* C54 TiSi2 (Fddd): DFT-r2SCAN volume per atom 14.0 Å³ per atom [lab value: volume = 14.14 Å³/atom (diffraction)]
* Sc2SeSF2 (P21/m), superlattice period 4 + 4: PET-MAD-S 1.6 (machine-learned potential) volume per atom 14.5 Å³ per atom
* M'-TaYO4: DFT-PBEsol volume per atom 12.1 Å³ per atom [lab value: volume = 12.22 Å³/atom (diffraction)]
* BaCa2Mg (P4mm): DFT-PBEsol volume per atom 39.8 Å³ per atom
* NiCoW2 (I4/mmm): SevenNet-l3i5 (machine-learned potential) volume per atom 13.2 Å³ per atom
* Al2ZnV (I-4m2): DFT-r2SCAN volume per atom 14.2 Å³ per atom
* Al2NiSc (Cmcm): DFT-PBEsol volume per atom 15.6 Å³ per atom
* GaIn3PtPd (Pma2), superlattice period 2 + 2: DFT-r2SCAN (remark: doubtful: differences from other cells or methods may come from unequal k-meshes, smearings or other settings) volume per atom 20.9 Å³ per atom
* NiSiGe (P4/nmm), superlattice period 1 + 1: rSCAN volume per atom 14.1 Å³ per atom
* AuAgTi2 (P2/m), superlattice period 2 + 2: DFT-r2SCAN volume per atom 17.0 Å³ per atom
* FeCoRuGe (R-3m), 2 + 2 superlattice: DFT-r2SCAN volume per atom 12.5 Å³ per atom
* AuCuAgI2Br2 (P-4), superlattice period 2 + 2: GFN1-xTB (tight binding) (remark: doubtful: it relaxed to a cell whose proportions differ from the given one's by over 8%) volume per atom 31.7 Å³ per atom
* NbGaSrBaO6 (F-43m), superlattice period 1 + 1: DFT-PBEsol volume per atom 12.6 Å³ per atom
* InCdPt10 (Cmmm), superlattice period 2 + 2: DFT-r2SCAN volume per atom 15.9 Å³ per atom
* InTi3N (Pm-3m): DFT-PBEsol volume per atom 14.3 Å³ per atom
* Sn3Se (Pmm2): rMS-RPBEl volume per atom 28.0 Å³ per atom